PBEsol gives AuAg₂CuIn₁₂ (space group Pmm2) a calculated electronic band gap of 0.00 eV.
GLLB-SC predicts that a two-dimensional (2D) nanosheet of ordered Hf₀.₅Zr₀.₂₅Ti₀.₂₅NBr (under an in-plane biaxial strain of +2.25%) has a calculated electronic band gap of 2.59 eV.
PBEsol gives MoAl12 (space group Im-3) (+2.25% shear strain between [110] and [001]) a calculated electronic band gap of 0.00 eV.
LDA gives AgGaSSe (space group Amm2) a calculated electronic band gap of 0.00 eV. Experimentally, AgGaSSe (alloy, I-42d) has a band gap of 2.33 eV (nanostructure, UV-vis absorption edge extrapolation).
HSE06@PBE predicts that ordered LiNb₀.₅Ta₀.₅O₃ (space group R3) has a calculated electronic band gap of 6.05 eV.
revTPSS gives m-hafnium(IV) oxide (uniaxial strain ∥ [010]: -2%) a calculated electronic band gap of 4.12 eV. In the lab, unstrained HfO2 (monoclinic, P21/c) shows a band gap of 5.8 eV.
r2SCAN+rVV10 gives Sc4AlN5 (space group Immm) a calculated electronic band gap of 0.60 eV.
PBE gives Nb2SiN (space group P4/mmm) (+0.75% shear strain between [110] and [001]) a calculated electronic band gap of 0.00 eV.